{"formula": "hexagonal Sn3V2Zr3B", "sg": "P63/mcm, #193", "xc": "a learned potential, at 300 K with vibrations, on a structure that the potential relaxed and DFT didn't", "MLIP atomic volume at 300 K with phonon contributions [A^3/atom]": 18.03}
{"formula": "CaMg2", "sg": "Fd-3m", "xc": "phonons alone in PBEsol, at 300 K", "electron mean free path at 300 K [nm]": 13.6}
{"formula": "tetragonal TaH", "sg": "P4/nmm, #129", "xc": "DFT-PBEsol", "average volume per atom [A^3/atom]": 10.1}
{"formula": "RbBiNb2O7", "sg": "Pmc21", "xc": "DFT-HSE06", "calculated band gap [eV]": 3.97}
{"formula": "monoclinic HfThTe4I4", "sg": "C2, #5", "xc": "r²SCAN+rVV10", "average volume per atom [A^3/atom]": 37.6}
{"formula": "trigonal AgLi6Si2", "sg": "P-3m1, #164", "xc": "DFT-r2SCAN", "density ρ [g/cm3]": 2.56, "cohesive energy per atom [eV/atom]": 2.57, "density of states at the Fermi level [per eV per atom]": 0.244}
{"formula": "hexagonal Pd2SbAs", "sg": "P-6m2, #187", "xc": "DFT-PBEsol", "ΔE_f [eV/atom]": -0.36}
{"formula": "orthorhombic RhYSi", "sg": "Pnma, #62", "xc": "DFT-r2SCAN", "density ρ [g/cm3]": 6.77, "signed distance to the hull of all other phases (positive above) [meV per atom]": -8, "cohesive energy per atom [eV/atom]": 5.85, "density of states at the Fermi level [per eV per atom]": 0.42}
{"formula": "orthorhombic AlYC", "sg": "Cmcm, #63", "xc": "r²SCAN+rVV10", "average volume per atom [A^3/atom]": 17.8}
{"formula": "orthorhombic ThAl2CaO6", "sg": "Pmn21, #31", "case": "temperature: 300", "xc": "Boltzmann equation in PET-MAD, on a structure that the potential relaxed and DFT didn't", "κ_C/(κ_P + κ_C) at 300 K (phonon BTE, ML potential) [%]": 18, "τ_4ph⁻¹/τ_tot⁻¹ for heat-carrying phonons at T = 300 K (machine-learned potential, Boltzmann equation) [%]": 3, "mean free path above which phonons carry half of the heat at 300 K (Boltzmann transport, machine-learned potential) [nm]": 6.4}
{"formula": "trigonal Y2SiCl2", "sg": "P-3m1, #164", "case": "temperature: 300, bands: hse06", "xc": "Boltzmann transport at a constant relaxation time (r²SCAN's bands fitted to HSE06's, with spin-orbit coupling)", "S (undoped, T = 300 K) [μV/K]": -328}
{"formula": "monoclinic NbTlOCl4", "sg": "C2, #5", "xc": "r²SCAN+rVV10", "ΔE_f [eV/atom]": -1.80}
{"formula": "NaCu4Sb2", "sg": "R-3m", "xc": "DFT-r2SCAN", "hyperbolic bandwidth [eV]": 0.96, "metric chroma (C*)": 1, "CIE 1976 lightness (L*)": 72, "a* (+ red, − green)": 0.00, "b* color value (+ yellow, − blue)": 0.00, "lowest principal plasma energy [eV]": 0.57}
{"formula": "rhombohedral Bi2SeCl", "sg": "R-3m, #166", "xc": "DFT-HSE06", "calculated band gap [eV]": 0.00}
{"formula": "hexagonal LiF", "sg": "P63/mmc, #194", "xc": "DFT-HSE06", "calculated minimum vertical gap between the valence and conduction bands [eV]": 9.98, "observed": "LiF (Fm-3m): band gap = 14.0 eV"}
{"formula": "cubic KBH4", "sg": "F-43m, #216", "xc": "r²SCAN, of the electrons alone, at long wavelengths", "RI": 1.436, "birefringence": 0.000, "observed": "refractive index = 1.494 (cubic, at 589 nm)"}
{"formula": "orthorhombic TiOBr2", "sg": "Imm2, #44", "xc": "r²SCAN+rVV10 with independent particles and HSE06's gap, where absorption reaches 1 per μm", "remark": "by direct transitions alone, 0.19 eV above the indirect gap", "absorption onset (α = 1 μm⁻¹) [eV]": 2.84}
{"formula": "tetragonal BaNaP", "sg": "P4/nmm, #129", "xc": "DFT-HSE06", "calculated band gap [eV]": 1.06}
{"formula": "hexagonal RhRe", "sg": "P-6m2, #187", "xc": "DFT-r2SCAN", "density ρ [g/cm3]": 17.04, "signed distance to the hull of all other phases (positive above) [meV per atom]": 80, "cohesive energy per atom [eV/atom]": 6.62, "density of states at the Fermi level [per eV per atom]": 0.81}
{"formula": "tetragonal Bi2LaLi", "sg": "P4/nmm, #129", "xc": "DFT-PBEsol", "electrical resistivity of a square nanowire 8 nm wide at 300 K [μΩ cm]": 47.1}
{"formula": "hexagonal SnCu2Li", "sg": "P63/mmc, #194", "xc": "DFT-PBE", "average volume per atom [A^3/atom]": 15.5}
{"formula": "Cs2Sn2O3", "sg": "I213", "xc": "r²SCAN+rVV10", "density ρ [g/cm3]": 5.18, "signed distance to the hull of all other phases (positive above) [meV per atom]": -47, "cohesive energy per atom [eV/atom]": 4.06, "observed": "Cs2Sn2O3 (orthorhombic, Pnma): density = 4.84 g/cm³"}
{"formula": "LuTe3", "sg": "Cmcm", "xc": "r²SCAN+rVV10, for the best-conducting or the mean polarisation", "energy ħω_pl of the lowest plasma resonance (highest-conductivity or mean polarisation) [eV]": 16.97}
{"formula": "monoclinic CuLiSb2S4", "sg": "P21/m, #11", "xc": "DFT-r2SCAN", "ion-clamped dielectric constant": 9.60}
{"formula": "tetragonal PdLi2Si2", "sg": "I41/amd, #141", "xc": "DFT-r2SCAN", "calculated band gap [eV]": 0.00}
{"formula": "LiPaP2", "sg": "P21/c", "xc": "DFT-r2SCAN", "ion-clamped dielectric constant": 22.36}
{"formula": "tetragonal Be4SrBaN4", "sg": "I422, #97", "case": "temperature: 300", "xc": "Boltzmann equation in PBEsol", "mean κ_L at 300 K (BTE, PBEsol) [W/mK]": 8.25}
{"formula": "Ga2TeSe2", "sg": "I41md", "xc": "r²SCAN+rVV10", "average volume per atom [A^3/atom]": 28.3, "observed": "volume = 28.26 Å³/atom (diffraction)"}
{"formula": "rhombohedral ZnLi4P2", "sg": "R3m, #160", "xc": "DFT-HSE06", "calculated minimum vertical gap between the valence and conduction bands [eV]": 2.07, "density ρ [g/cm3]": 2.61, "signed distance to the hull of all other phases (positive above) [meV per atom]": 21}
{"formula": "orthorhombic BiAgSCl2", "sg": "Cmcm, #63", "xc": "r²SCAN+D4", "density ρ [g/cm3]": 5.84, "signed distance to the hull of all other phases (positive above) [meV per atom]": -24}
{"formula": "tetragonal AlHoSiO", "sg": "P4/nmm, #129", "xc": "DFT-r2SCAN", "remark": "4f levels left out", "calculated minimum vertical gap between the valence and conduction bands [eV]": 0.11}
{"formula": "monoclinic SrSiN2", "sg": "P21/c, #14", "case": "gap: G0W0", "xc": "the Bethe-Salpeter equation (on r²SCAN's bands)", "E_b^BSE (lowest singlet exciton) [eV]": 0.459, "energy offset ΔE of the lowest optically bright exciton from the lowest singlet state [meV]": 357, "energy of the first non-dark singlet exciton relative to the lowest singlet [meV]": 0.000, "singlet–triplet energy gap ΔE_ST [meV]": 109.0}